Formula; Space group; Case; Functional; Remark; Result; experiment
PbZnGeSe4; I-4, no. 82; -; PET-MAD-S 1.6+D3(BJ) (machine-learned potential); -; atomic volume 29.1 Å3/atom; -
W4MoN5; P-6m2, no. 187; -1% [0001] uniaxial strain; MACE-MPA-0 (machine-learned potential); -; atomic volume 9.8 Å3/atom; -
In2NSb; P-4m2; -; GGA-PBEsol; -; atomic volume 23.6 Å3/atom; -
InGa3P4; P-4m2, no. 115; -; PBE0; -; calculated energy band gap 2.93 eV; -
AlScO3; P3m1, no. 156; pressure: 4.5 GPa; r²SCAN; -; "unit cell dimension a 3.111 Å; cell length c 6.361 Å; volumetric mass density 3.735 g/cm^3; ⟨dNN⟩ 1.874 Å"; AlScO3 (perovskite, Pnma) at ambient pressure: density 4.28 g/cm³
LuHf2Zr; Pmm2, no. 25; -; SevenNet-0 (machine-learned potential); without LO-TO splitting; top zone-centre optical mode 116 1/cm; -
4H-carborundum; -; +1.2% biaxial strain parallel to (0001); PET-OMAD-S+D3(BJ) (machine-learned potential); -; atomic volume 10.4 Å3/atom; unstrained SiC (R3m): volume 10.33 Å³/atom (diffraction)
H2ZnO2; -; 2D form, under an in-plane biaxial strain of +2%; PET-OMat-S (machine-learned potential); without LO-TO splitting; top zone-centre optical mode 3780 1/cm; -
wurtzite magnesium monoxide; P63mc, no. 186; -1.6% [1-100] uniaxial strain; rigid-ion Morse (force field); -; atomic volume 12.0 Å3/atom; unstrained MgO (Fm-3m): volume 9.31 Å³/atom (296 K, diffraction)
ZrMoN2; P-6m2, no. 187; +2% biaxial strain parallel to (0001); GGA-PBE; -; atomic volume 11.6 Å3/atom; -
carbon; R-3m, no. 166; +2.4% equibiaxial strain in (0001), other strain components zero; GFN1-xTB (tight binding); -; "strain-induced change in total energy 43.04 meV per atom; avg. in-plane stress (+ = tension) 31.12 GPa"; -
TlGaBi2; P4/mmm, no. 123; +1% biaxial strain parallel to (001); GGA-PBEsol; -; atomic volume 27.8 Å3/atom; -